PBEsol run on (11-20)-oriented 2H-Au surface, t_film = 4.3 Å finished: calculated VBM–CBM gap = 0.00 eV; vs observed: bulk Au (Fm-3m): band gap = 0 eV (a metal, no gap)